DFT results

crystal & space group & system & functional & remark & result & lab value \\
\hline
Ga2Rh3Sr & P6/mmm & - & r²SCAN & - & net spin moment 0.00 μ_B/atom & - \\
CsZnSb & P63/mmc & - & r2SCAN+rVV10 with independent particles and r2SCAN+rVV10's gap, where absorption reaches 1 per μm & by direct transitions alone, 0.17 eV above the indirect gap & absorption onset (α = 1 μm⁻¹) 0.93 eV & - \\
CsSnIBr2 & P4/mbm & - & r2SCAN+rVV10 & - & volume 40.0 Å^3/atom & - \\
AlPt2Li & I4/mmm & - & r²SCAN & - & pressure coefficient dν/dP of the highest optical mode at Γ 3.73 cm⁻¹ per GPa; Grüneisen parameter γ of the highest Γ-point mode 1.38; Raman pressure coefficient ∂ω/∂p (highest-frequency Raman line) 1.93 cm⁻¹ per GPa; lowest Grüneisen coefficient of Brillouin-zone-centre vibrations with frequencies exceeding 50 cm⁻¹ 1.38; bulk modulus under hydrostatic pressure 169 GPa; maximum zone-center phonon frequency without the nonanalytic correction 458 cm-1 & - \\
KHS & R3m & - & r²SCAN & - & mass per unit volume 1.73 g/cm³; energy relative to competing phases -168 meV atom⁻¹; cohesive energy per atom 2.96 eV/atom & KHS (B22, R-3m): density 1.71 g/cm³ \\
SrRbI3 & Pnma & - & HSE & - & calculated smallest direct band-gap energy E_g,dir 5.01 eV & - \\
Ni4GdB4 & P4_2/n & - & r²SCAN & the magnetic order is undecided & highest magnetic moment on any atom 7.03 μ_B; volume magnetization μ_0M 0.89 T; unsigned degree of spin polarisation at E_F 6 %; E(lowest non-FM order) − E(FM) 0.0 meV per magnetic atom & - \\
NiHf2H2 & I4/mmm & - & r²SCAN & - & mass per unit volume 11.96 g/cm³; energy relative to competing phases 58 meV atom⁻¹; cohesive energy per atom 4.87 eV/atom; N(E_F) 0.67 per eV per atom & - \\
zircon-type LuPO4 & I4_1/amd & gap: HSE06, wavelength: 589, thickness: 500 & r2SCAN with independent particles and HSE06's gap, where absorption reaches 1 per μm & - & absorption onset (α = 1 μm⁻¹) 8.47 eV & - \\
LiNaSO4 & P2_12_12_1 & - & r²SCAN & - & ε_s 5.5 & - \\
Ac2Th2O6Te & Cmcm & - & r²SCAN & or more & m*_e along the heaviest axis 50 m0; m_h* along the heaviest direction 50 m0 & - \\
ZrPbO3 & R3c & - & r2SCAN+rVV10 & - & volume 14.3 Å^3/atom & ZrPbO3 (Pbam): volume 14.27 Å³/atom (100 K, diffraction) \\
Sc3BN & P3m1 & - & r²SCAN & - & volume 15.6 Å^3/atom & - \\
CrMnTlCl6 & F-43m & - & r2SCAN+U+rVV10 & - & E_form -1.34 eV/atom & - \\
Sc11La13O36 & P-1 & - & r²SCAN & - & E_form -3.79 eV/atom & - \\
CuNaTe & P6_3/mmc & - & r2SCAN+rVV10 & - & wavenumber of the softest optical phonon 44 cm-1; maximum zone-center phonon frequency with LO-TO splitting 208 cm-1; frequency of Na vibrating in phase with its periodic images 140 cm-1 & - \\
Cd4Ca3Na & P4/mmm & - & r²SCAN & - & mass per unit volume 4.52 g/cm³; energy relative to competing phases 50 meV atom⁻¹; cohesive energy per atom 1.73 eV/atom; N(E_F) 0.61 per eV per atom & - \\
TiMgNaRbO4 & I-4 & - & GGA-PBEsol & - & net spin moment 0.00 μ_B/atom & - \\
OsMgB4 & Cmmm & - & GGA-PBE & - & mass per unit volume 7.45 g/cm³; energy relative to competing phases 42 meV atom⁻¹; cohesive energy per atom 5.96 eV/atom; N(E_F) 0.26 per eV per atom & - \\
ordered TlBr0.75Cl0.25 & P4/mmm & - & HSE & - & calculated energy band gap 2.49 eV & - \\
PdNa2O2 & Immm & - & r²SCAN & - & volume 13.4 Å^3/atom & - \\
PtPd2Ca3P3 & P-62m & - & r²SCAN & - & minimum principal-axis plasma energy ħω_p,min 2.42 eV; solar absorption efficiency of a flat surface 47 %; plasmonic figure of merit −ε′/ε″ at 800 nm 0.45; reflectivity R(λ = 800 nm) 49 %; visible light transmittance of a film 10 nm thick 56 %; polarization-dependent reflectance difference (800 nm) 44 points & - \\
ordered K0.5Na0.5Pb & R-3m & - & r2SCAN+rVV10 & - & net spin moment 0.00 μ_B/atom & - \\
AcTaO4 & I41/a & - & r2SCAN+rVV10 & - & mass per unit volume 8.65 g/cm³; cohesive energy per atom 7.48 eV/atom & - \\